{"compound": "monoclinic Cu2 Se3 Si1", "space_group": "Cc", "method": "r2SCAN meta-GGA", "smallest first-neighbour distance of copper [Å]": 2.385, "distance from Cu to its farthest first-shell neighbor [Å]": 2.461}
{"compound": "tetragonal Al8 Pd1", "space_group": "I4/mmm", "method": "PET-MAD-S 1.6 (machine-learned potential)", "V/N [Å³/atom]": 15.3}
{"compound": "tetragonal Co2 Fe1 Ni1", "space_group": "P4/mmm", "system": "at the lattice parameters of WCo2Ni", "method": "PBEsol+SOC", "theoretical bandgap energy [eV]": 0.00}
{"compound": "cubic Bi1 Ir1 Ti6", "space_group": "Pm-3", "system": "at 1.5 gigapascals", "method": "HISS", "density of states N(E) averaged over approximately EF ± 0.2 eV [states/eV per atom]": 0.270}
{"compound": "LiAgIn2Sn2Se8", "space_group": "Imm2", "method": "HSE06 hybrid DFT", "calculated density [g/cc]": 5.599, "nearest-neighbor distance averaged over all atoms [Å]": 2.630, "a-axis length [Å]": 7.977, "lattice constant b [Å]": 8.001, "c [Å]": 11.28, "average distance from the In site to its 6 nearest neighbors [Å]": 2.753}
{"compound": "orthorhombic Ag2 Co1 Mo1", "space_group": "Cmcm", "method": "DFT (PBEsol)", "V/N [Å³/atom]": 14.8}
{"compound": "cubic Nb3 Ru1", "space_group": "Pm-3n", "method": "DFT-LDA", "V/N [Å³/atom]": 16.3}
{"compound": "monoclinic Cd2 S1 Se3 Te6 Zn8", "space_group": "Pm", "method": "HSE06 hybrid DFT", "theoretical bandgap energy [eV]": 1.02}
{"compound": "tetragonal Cu1 Mo2 Nb3", "space_group": "P4/mmm", "method": "PET-OMat-S (machine-learned potential)", "remark": "without LO-TO splitting", "highest optical phonon frequency at Γ [1/cm]": 238}
{"compound": "MnSO4", "space_group": "Cmcm", "system": "-2.4% biaxial strain in the (001) plane", "method": "r2SCAN meta-GGA", "wavenumber of the lowest-lying optical phonon at the Brillouin zone centre (negative if imaginary) [1/cm]": 53.64}
{"compound": "rhombohedral Cr3 S8 Ta1", "space_group": "R-3m", "system": "all spins aligned parallel", "method": "DFT-LDA", "V/N [Å³/atom]": 16.6}
{"compound": "orthorhombic Li3 Nb2 Pt1", "space_group": "Pmm2", "method": "OFR2", "density of states N(E) averaged over approximately EF ± 0.2 eV [states/eV per atom]": 0.596}
{"compound": "orthorhombic Co1 Cu8 Fe1", "space_group": "Cmmm", "method": "MACE-MPA-0 (machine-learned potential)", "remark": "without LO-TO splitting", "highest optical phonon frequency at Γ [1/cm]": 231}
{"compound": "tetragonal Co1 Mo1 Pt2", "space_group": "P4/mmm", "method": "DFT (PBEsol)", "magnetic moment per atom [μB per atom]": 0.30}
{"compound": "HfAl2F8", "space_group": "C2/m", "system": "+1% biaxial strain in the (010) plane", "method": "r2SCAN meta-GGA", "theoretical minimum direct energy gap [eV]": 2.895}
{"compound": "C2H8FN4O4P", "space_group": "Cc", "system": "-2.4% uniaxial strain along [001]", "experimental value": "unstrained C2H8FN4O4P (Cc): volume 9.40 Å³/atom (120 K, diffraction)", "method": "HSE06+D3", "V/N [Å³/atom]": 9.1}
{"compound": "rhombohedral Al3 As7 Ga3 In1", "space_group": "R3m", "method": "HSE06 hybrid DFT", "theoretical bandgap energy [eV]": 1.24}
{"compound": "tetragonal Ga1 Ge1 Mn1", "space_group": "P4/nmm", "system": "in the ferromagnetic phase", "experimental value": "Ga1 Ge1 Mn1 (P4/nmm): net moment 0.553 μB/atom (at 4.2 K, from the saturation magnetisation)", "method": "r²SCAN-L", "magnetic moment per atom [μB per atom]": 0.77}
{"compound": "trigonal C2 Cr3 N3 Ta2", "space_group": "P3m1", "method": "r2SCAN meta-GGA", "V/N [Å³/atom]": 9.4}
{"compound": "orthorhombic Al3 Ni3 Ru1 Ti1", "space_group": "Amm2", "system": "uniaxial strain ε = -0.8% along [100]", "method": "r2SCAN meta-GGA", "a-axis length [Å]": 4.119, "lattice constant b [Å]": 8.417, "c [Å]": 5.776, "calculated density [g/cc]": 6.732, "nearest-neighbor distance averaged over all atoms [Å]": 2.504, "smallest first-neighbour distance of titanium [Å]": 2.517}
{"compound": "triclinic C1 F5 N1 S2", "space_group": "P-1", "experimental value": "volume 15.72 Å³/atom (diffraction)", "method": "rev-vdW-DF2", "V/N [Å³/atom]": 15.1}
{"compound": "tetragonal Cu1 Ru8", "space_group": "I4/mmm", "method": "r2SCAN meta-GGA", "V/N [Å³/atom]": 13.4}
{"compound": "In3AlSbP2As", "space_group": "Ima2", "system": "-1% biaxial strain in the (001) plane", "method": "HSE06 hybrid DFT", "distance from Al to its farthest first-shell neighbor [Å]": 2.625, "strain component in the direction normal to (001) [%]": 0.984}
{"compound": "C15 EuRh2", "method": "PBEsol+SOC", "density of states N(E) averaged over approximately EF ± 0.2 eV [states/eV per atom]": 2.455, "maximum local spin moment [μ_B]": 6.361, "maximum absolute site-resolved orbital moment m_orb [μ_B]": 0.637}